formula & case & theory & remark & ω_max(Γ) [cm-1] & experiment \\
\hline
α-copper indium selenide & +2.4% biaxial strain in the (110) plane, other dimensions held & DFT-PBEsol & without LO-TO splitting & 194 & unstrained CuInSe2 (I-42d): highest zone-centre phonon = 212 cm⁻¹ (unpolarised far-infrared reflectivity) \\